compound; symmetry; case; measured; theory; result
orthorhombic ZnMgNa2P2; Ibam; -; -; r²SCAN+rVV10; "theoretical Kane parameter E_p for the transition across the lowest direct bandgap 6.52 eV; theoretical energy of the absorption threshold above the fundamental gap 0.20 eV"
BaNbO3; P63/mmc; -; BaNbO3 (Pm-3m): volume 13.18 Å³/atom (diffraction); r2SCAN; V/N 14.6 A^3/atom
RbHgCl; P4/nmm; -; -; r²SCAN+rVV10; total magnetic moment per atom 0.00 μB per atom
CsKAu2S2; Amm2; -; -; r²SCAN+rVV10; total magnetic moment per atom 0.00 μB per atom
trigonal Cs2PoF6; P-3m1; -; -; r2SCAN; "volumetric mass density 5.26 g/cm3; energy relative to the most stable decomposition products -15 meV atom⁻¹; cohesive energy 3.71 eV/atom"
tetragonal Ru2CaSi2; I4/mmm; element: Ca; -; r²SCAN+rVV10; "Ca EFG V_zz -3.76 10²¹ V/m²; EFG asymmetry parameter η at Ca 0.00; ⁴³Ca quadrupolar coupling constant 3.71 MHz; highest ⁴³Ca zero-field quadrupole resonance frequency 0.80 MHz"
hexagonal Zn2Ca; P63/mmc; -; -; r2SCAN; "volumetric mass density 4.86 g/cm3; energy relative to the most stable decomposition products 21 meV atom⁻¹; cohesive energy 1.97 eV/atom; total density of states (TDOS) at E_F 0.43 per eV per atom"
Ba(N3)Cl; I-4m2; -; -; r2SCAN; formation energy -1.00 eV/atom
monoclinic In4Te3SeCl4; Pm; -; -; r²SCAN+rVV10; formation energy -0.87 eV/atom
orthorhombic PdZrSb; Pnma; -; -; r2SCAN; "volumetric mass density 8.97 g/cm3; energy relative to the most stable decomposition products 29 meV atom⁻¹; cohesive energy 4.92 eV/atom; total density of states (TDOS) at E_F 0.41 per eV per atom"
K3Sc2V3O12; Ia-3d; -; -; HSE06; theoretical energy gap 4.82 eV
tetragonal Cu4KS3; P4/mmm; -; density 4.565 g/cm³ (tetragonal, X-ray density); r²SCAN+rVV10; "volumetric mass density 4.78 g/cm3; energy relative to the most stable decomposition products -1 meV atom⁻¹; cohesive energy 3.86 eV/atom; total density of states (TDOS) at E_F 0.41 per eV per atom"
RbSbBr2F2; P21/m; -; -; r2SCAN; theoretical energy gap 3.67 eV
orthorhombic TaHf2O2N3; Cmcm; -; -; r2SCAN; V/N 13.5 A^3/atom
orthorhombic Ba3BN2I3; Pmm2; -; -; r2SCAN; "volumetric mass density 3.74 g/cm3; energy relative to the most stable decomposition products 169 meV atom⁻¹; cohesive energy 4.37 eV/atom"
monoclinic Ga3PTe3; Pc; -; -; r²SCAN+rVV10; total magnetic moment per atom 0.00 μB per atom
cubic MoNbSr2O6; Fm-3m; -; -; r2SCAN; "volumetric mass density 5.86 g/cm3; cohesive energy 6.18 eV/atom"
perovskite MnHgO3; -; -; -; r²SCAN+U; total magnetic moment per atom 0.60 μB per atom
orthorhombic TaCs3Se4; Pnma; -; -; r²SCAN+rVV10; theoretical Kane parameter E_p for the transition across the lowest direct bandgap 0.00 eV
AuCl; I41/amd; -; -; r²SCAN's bands with HSE06's correction to the gap (with spin-orbit coupling); theoretical band gap including spin-orbit coupling 1.97 eV
MgInCl3; Pnma; gap: G0W0, wavelength: 230, thickness: 500; -; r²SCAN+rVV10 with independent particles and G0W0's gap, at long wavelengths; "zero-frequency IPA refractive index n(0) 1.93; long-wavelength birefringence in the independent-particle approximation 0.084"
hexagonal AgSc4C2I; P-6m2; -; -; PBEsol; "volumetric mass density 5.25 g/cm3; total density of states (TDOS) at E_F 0.61 per eV per atom"
Ba2IrGa; Amm2; -; -; PBE; V/N 33.0 A^3/atom
LiSrSn2; Cmcm; -; -; PBEsol; resistivity of a square wire of width 8 nm at 300 K 41.7 μΩ·cm